Calculations on orthorhombic tridymite (SiO2) (C2221) with DFT-PBE yield a calculated E_g of 5.53 eV. Measurements on SiO2 (quartz, P3121) find a band gap of 9.0 eV (approximate).
Calculations on GeSi3 (Pmn21) with GW (G₀W₀@PBE) yield a calculated E_g of 0.99 eV.
With hybrid DFT (HSE06), we obtain for ZnPbPAs (P3m1) a calculated E_g of 0.00 eV.
Calculations on RbOH (P21/m) (+0.8% biaxial strain in the (001) plane) with DFT-PBEsol yield a calculated E_g of 2.86 eV.
Calculations on SrPbF4 (R-3m) with HSE06@PBE yield a calculated E_g of 5.96 eV.
With HSEsol, we obtain for Hf3S4Se2 (P-3m1) (+2.25% shear, axes [0001] and [1-100]) a calculated E_g of 0.71 eV.
Calculations on Ba2YTaO6 (Fm-3m) (uniaxially strained by +2% along [110]) with GW (G₀W₀@PBE) yield a calculated E_g of 4.67 eV. In the lab, unstrained Ba2YTaO6 (Fm-3m) shows a band gap of 4.6 eV (powder, diffuse reflectance).
Calculations on CO2 (P6422) with HSEsol yield a calculated E_g of 8.68 eV.